rhombohedral LaAlO3 (No. 167) ((0001) biaxial strain, ε = +0.8%) was studied in DFT-PBE, where its mean electron mass equals 1.09 electron masses.
ordered TiVSi1.5Ge0.5 (No. 6) ([010] axis strained uniaxially by -1%) was studied in DFT (r2SCAN), where its lattice constant a equals 4.913 Å, its lattice constant b equals 3.604 Å, its lattice constant c equals 6.393 Å, its density equals 5.201 g/cm³, its mean distance to the nearest neighbour equals 2.452 Å and its shortest distance from Si to its first shell of neighbours equals 2.350 Å.
Within DFT-PBEsol, ordered LiCl0.75Br0.25 (No. 12) is found to have a shortest distance from Li to its first shell of neighbours of 2.499 Å and a longest distance from Li to its first shell of neighbours of 2.649 Å.
alpha-GaN ((0001) biaxial strain, ε = -0.75%) was studied in PBE+D3(BJ), where its mean electron mass equals 0.16 electron masses. When unstrained GaN (wurtzite, P63mc) is measured, the electron mass is 0.2 m_e (at band edge).
EuFe4P2 (P42/mnm) was studied in PBE+U, where its net moment equals 0.23 μB per atom.
Within DFT (r2SCAN), NbSSe (No. 187) (ordered P-6m2 structure with 5% unlike-atom pairs) (remark: doubtful: it includes the strain energy of another functional's geometry) is found to have an energy relative to the P3m1 order of 1.319 meV/atom.
wurtzite MgO was studied in rigid-ion Morse (force field), where its volume equals 12.1 Å³ per atom. In the lab, MgO (Fm-3m) shows a volume of 9.33 Å³/atom (diffraction).
ordered Mg0.8Zn0.2S (No. 87) was studied in HSE06@PBE, where its calculated smallest direct gap equals 3.138 eV.
Within DFT-PBE, ordered GaP0.25As0.5Sb0.25 (No. 6) ((001) biaxial strain, ε = -3.6%) is found to have a lattice constant a of 5.590 Å, a lattice constant b of 3.954 Å, a lattice constant c of 8.404 Å, a density of 5.199 g/cm³, a mean distance to the nearest neighbour of 2.431 Å and a shortest distance from As to its first shell of neighbours of 2.439 Å.
PbSi5N8 (No. 166) (in the GeSi5N8 lattice) was studied in PBE0@PBE, where its calculated smallest direct gap equals 3.272 eV.
L12 Ni3Fe was studied in DFT-PBEsol, where its net moment equals 1.20 μB per atom. When Ni3Fe (Pm-3m) is measured, the saturation moment per atom is 1.2 μB (Cu3Au type, ordered, approximate).
α-Li3AlH6 ([0001] axis strained uniaxially by +3%) was studied in PBE+D3(BJ), where its volume equals 8.4 Å³ per atom. When unstrained Li3AlH6 (R-3) is measured, the volume is 8.94 Å³/atom (diffraction).
CsBrF6 (R-3) (-2.25% uniaxial strain along [0001]) was studied in DFT-PBEsol, where its mean transverse strain equals 0.518 %.
Within revTPSS, Na2HCl (No. 166) is found to have an energy of formation of -1.03 eV per atom.
Within r2SCAN+rVV10, Ga2AlN3 (P63mc) (remark: doubtful: it includes the strain energy of another functional's geometry) is found to have an energy relative to the P3m1 order with 33% unlike pairs of 0.080 meV/atom.
ordered Ga0.2Al0.8P (No. 8) ((001) biaxial strain, ε = -1%) was studied in DFT-PBEsol, where its mean electron mass equals 0.33 electron masses.